[hybrid DFT (HSE06)] PbCdSeTe (R3m, no. 160), -1.5% (0001) biaxial strain: computed smallest valence-to-conduction band gap at the same k-point = 1.290 eV
[DFT-PBE] TiTaSi4 (F222, no. 22): electronic density of states near the Fermi level (within about 0.2 eV) = 0.261 states/eV per atom
[DFT-PBE] Cu2PbO2 (C2/c, no. 15), -0.75% (010) biaxial strain: mean atomic volume = 16 Å³ per atom; vs experiment: unstrained Cu2PbO2 (C2/c): volume 15.08 Å³/atom (diffraction)
[DFT-PBE] CoRuAl2 (P4/mmm, no. 123), ε_[001] = -3%, uniaxial: mean atomic volume = 13 Å³ per atom
[DFT-PBE] Y2CaSe4 (Fd-3m, no. 227): elastic modulus C44 = 18.77 GPa, isotropic Poisson ratio (VRH) = 0.393, polycrystalline longitudinal sound velocity = 3.927 km s⁻¹, S-wave velocity of the polycrystalline material = 1.652 km s⁻¹, Debye temperature from elastic constants = 177.2 K
[DFT-PBE] hexagonal FeSe: mean atomic volume = 16 Å³ per atom; vs experiment: volume 17.06 Å³/atom (diffraction)
[GFN1-xTB (tight binding)] h-BN, +2% (0001) biaxial strain (remark: without LO-TO splitting): top zone-centre optical mode = 1140 1/cm; vs experiment: unstrained BN (hexagonal, AA' stacking, P63/mmc): highest zone-centre phonon 1366 cm⁻¹ (Raman spectroscopy)
[DFT (LDA)] ScAl3O6 (P-3m1, no. 164), under 12 GPa pressure: ⟨ε∞⟩ = 3.688
[DFT-PBE] PdAu2In3 (Cmmm, no. 65), -3% (100) biaxial strain: electronic density of states near the Fermi level (within about 0.4 eV) = 0.373 states/eV per atom
[DFT-PBE] Hf3Se2Te4 (P3m1, no. 156), in the unit cell of Ti3Se2Te4: electronic density of states near the Fermi level (within about 0.2 eV) = 0.322 states/eV per atom
[DFT-PBE] rhodochrosite (MnCO3), -0.5% (10-10) biaxial strain: electron effective mass = 1.62 m_0
[DFT-PBEsol] TlYGe2N4 (I-4): unit-cell parameter a = 5.346 Å, lattice parameter c = 8.009 Å, ρ = 7.177 g/cc, avg. NN distance rNN = 2.025 Å